Simulation summary

Formula; Space group; Case; Method; Remark; Result; experiment
AgGa6Sn; No. 123; -; DFT (r2SCAN); -; "a-axis length 4.278 Å; lattice parameter c 8.330 Å"; -
K2MgH4Cr2O10; P-1; S substituting for O (site 2 of 5), 1 in 20; hybrid DFT (HSE06); -; "a-axis length 5.815 Å; b lattice parameter 6.602 Å; lattice parameter c 7.744 Å; mean dopant–nearest-neighbour distance 2.074 Å; relative change in volume per atom 5.019 %"; -
HgZn5S3Se3; No. 25; -; DFT (r2SCAN); -; "a-axis length 3.948 Å; b lattice parameter 3.964 Å; lattice parameter c 16.95 Å"; -
Fe2AlSi; No. 123; -; DFT (r2SCAN); -; "a-axis length 2.777 Å; lattice parameter c 5.579 Å; D_calc 6.434 g/cm3; average distance from each atom to its closest neighbor 2.385 Å; closest atom–atom distance 2.359 Å"; -
Ti3V3C5N; No. 123; -; DFT (r2SCAN); doubtful: the cells may be in different spin or electronic states, so their differences needn't come from the stated change; "a-axis length 2.993 Å; lattice parameter c 12.63 Å"; -
Mg3Hg2STe4; No. 8; -; hybrid DFT (HSE06); -; "a-axis length 7.772 Å; b lattice parameter 4.510 Å; lattice parameter c 18.52 Å; D_calc 5.251 g/cm3; average distance from each atom to its closest neighbor 2.724 Å; mean S–neighbor distance (4 nearest neighbors) 2.627 Å"; -
Si8Ge3Sn5; No. 1; Pb incorporated on the Sn sublattice (PbSn) (next to 1 Ge and 3 Si), 1 in every 10 substituted; DFT (r2SCAN); -; "a-axis length 4.132 Å; b lattice parameter 9.243 Å; lattice parameter c 10.90 Å; avg. dopant–NN distance (4 neighbors) 2.666 Å; relative change in volume per atom 0.533 %"; -
Ca2AgCu4As3; No. 21; -; DFT (r2SCAN); -; "a-axis length 5.815 Å; b lattice parameter 5.821 Å; lattice parameter c 10.41 Å"; -
SnSb2Te4; No. 166; Na incorporated on the Sb sublattice (NaSb), 1 in every 8 substituted; r2SCAN+rVV10; -; "a-axis length 4.311 Å; lattice parameter c 41.58 Å; avg. dopant–NN distance (6 neighbors) 3.130 Å; relative change in volume per atom -2.171 %"; -
Ba2In5Ga3; No. 115; -; DFT (r2SCAN); -; "a-axis length 4.827 Å; lattice parameter c 11.68 Å"; -
Ag5In; R32; -; DFT (r2SCAN); -; "a-axis length 5.092 Å; lattice parameter c 14.42 Å; D_calc 10.07 g/cm3; average distance from each atom to its closest neighbor 2.936 Å; mean Ag–neighbor distance (12 nearest neighbors) 2.941 Å"; -
Ta2Co; I4/mcm; Fe substituting for Co, 1 in 8; DFT (r2SCAN); -; "a-axis length 6.071 Å; lattice parameter c 4.985 Å; avg. dopant–NN distance (10 neighbors) 2.573 Å; relative change in volume per atom 0.118 %"; -
antiperovskite Ba3SnO; -; -; DFT (PBEsol); -; "a-axis length 5.417 Å; D_calc 5.711 g/cm3; average distance from each atom to its closest neighbor 2.933 Å; mean Sn–neighbor distance (12 nearest neighbors) 3.830 Å"; a = 5.444 Å (single crystal, 295 K, single-crystal XRD)
MgTeO4; No. 13; -; hybrid DFT (HSE06); -; "a-axis length 4.688 Å; b lattice parameter 5.589 Å; lattice parameter c 5.019 Å; D_calc 5.461 g/cm3; average distance from each atom to its closest neighbor 1.905 Å; mean Te–neighbor distance (6 nearest neighbors) 1.932 Å"; -
TaMoSe2Te2; No. 156; -; rVV10; -; "a-axis length 3.546 Å; lattice parameter c 27.20 Å"; -
Sc3AgAl3Ge2; No. 189; -; DFT (r2SCAN); -; "a-axis length 6.757 Å; lattice parameter c 4.086 Å; D_calc 4.820 g/cm3; average distance from each atom to its closest neighbor 2.679 Å; closest atom–atom distance 2.604 Å"; -
chalcopyrite silver aluminum telluride; -; Ti incorporated on the Al sublattice (TiAl), 10% Ti substitution; hybrid DFT (HSE06); -; "a-axis length 6.377 Å; lattice parameter c 12.19 Å; avg. dopant–NN distance (4 neighbors) 2.697 Å; relative change in volume per atom 0.525 %"; -
PuOBr; P4/nmm; -; DFT (PBEsol); -; "a-axis length 3.891 Å; lattice parameter c 7.926 Å; D_calc 9.408 g/cm3; average distance from each atom to its closest neighbor 2.572 Å; closest atom–atom distance 2.279 Å"; a = 4.022, c = 7.571 Å (diffraction), density 9.08 g/cm³ (tetragonal)
dicalcium cuprate; No. 71; Bi incorporated on the Ca sublattice (BiCa), 1 in every 10 substituted; DFT (r2SCAN); -; "a-axis length 3.259 Å; b lattice parameter 3.794 Å; lattice parameter c 12.24 Å; avg. dopant–NN distance (7 neighbors) 2.466 Å; relative change in volume per atom 1.806 %"; -
trirutile nickel tantalate; -; -; hybrid DFT (HSE06); -; "a-axis length 4.730 Å; lattice parameter c 9.100 Å"; a = 4.7, c = 9.1 Å (trirutile)
Mg2CdHgSe4; No. 121; Sb incorporated on the Mg sublattice (SbMg), 12.5% Sb substitution; DFT (r2SCAN); -; "a-axis length 6.139 Å; lattice parameter c 12.07 Å; avg. dopant–NN distance (4 neighbors) 2.812 Å; relative change in volume per atom 2.692 %"; -
HfTiZn2; Fm-3m; In substituting for Zn, 1 in 16; DFT (r2SCAN); -; "a-axis length 6.443 Å; avg. dopant–NN distance (8 neighbors) 2.869 Å; relative change in volume per atom 1.572 %"; -
La2CoSi; R3m; -; DFT (r2SCAN); -; "a-axis length 4.091 Å; lattice parameter c 23.31 Å; D_calc 5.380 g/cm3; average distance from each atom to its closest neighbor 2.683 Å; closest atom–atom distance 2.362 Å"; -
Pt3NiSe8; No. 166; -; r2SCAN+rVV10; -; "a-axis length 7.296 Å; lattice parameter c 17.08 Å"; -